Computed values

Mn4Ni5 (space group I4/mmm) was studied in PET-OMat-S (machine-learned potential) (remark: not the ground state), where its cell volume per atom equals 11.2 Å^3/atom. Within MACE-MPA-0 (machine-learned potential), Pb2AlBiO6 (space group Fm-3m) is found to have a cell volume per atom of 13.4 Å^3/atom. Within BEEF-vdW, CrCo5Cu2 (space group I4/mmm) (remark: doubtful) is found to have a cell volume per atom of 11.4 Å^3/atom. Ba2Al2O5 (space group P4/mmm) (at 20 GPa) was studied in SCAN, where its cell volume per atom equals 11.9 Å^3/atom. Within r2SCAN+rVV10, trigonal GeSb4Te7 is found to have a cell volume per atom of 31.8 Å^3/atom. Within GFN1-xTB (tight binding), Pb3CdSe2Te2 (space group R-3m) (-0.75% biaxial strain in the (11-20) plane) is found to have a cell volume per atom of 27.5 Å^3/atom. WMoCo8Al2 (space group P3m1) was studied in HSE06 hybrid DFT (remark: doubtful), where its cell volume per atom equals 12.8 Å^3/atom. Fe2Ni9Pb (space group P4/mmm) was studied in MACE-MPA-0 (machine-learned potential), where its cell volume per atom equals 12.0 Å^3/atom. WRu2Co (space group Pmm2) was studied in SOGGA, where its cell volume per atom equals 13.0 Å^3/atom. Within rVV10, C2Cl4N3P (space group Cmcm) is found to have a cell volume per atom of 19.0 Å^3/atom. La2YBiTe2 (space group Imm2) (+1.2% uniaxial strain along [001]) was studied in r2SCAN meta-GGA, where its cell volume per atom equals 33.6 Å^3/atom. In experiments on unstrained EuCuSF (P4/nmm), the volume is 16.85 Å³/atom (diffraction). EuCuSF (space group P4/nmm) (+2% uniaxial strain along [001]) was studied in r2SCAN meta-GGA, where its cell volume per atom equals 16.4 Å^3/atom. When CF5NS2 (P-1) at ambient pressure is measured, the volume is 15.72 Å³/atom (diffraction). Within PET-OMAD-S+D3(BJ) (machine-learned potential), CF5NS2 (space group P-1) (at 6 GPa) is found to have a cell volume per atom of 11.4 Å^3/atom. Within r2SCAN meta-GGA, IrCoAl2 (space group P4/mmm) (+3% biaxial strain in the (001) plane) is found to have a cell volume per atom of 12.9 Å^3/atom. Zr3InN2 (space group P63/mmc) (at 12 GPa) was studied in DFT (PBEsol), where its cell volume per atom equals 14.4 Å^3/atom. Measurements on C50H60N4S2 (P-1) at ambient pressure find a volume of 9.71 Å³/atom (293 K, diffraction). C50H60N4S2 (space group P-1) (at 2 GPa) was studied in rVV10 (remark: doubtful: the cell isn't fully relaxed), where its cell volume per atom equals 8.1 Å^3/atom.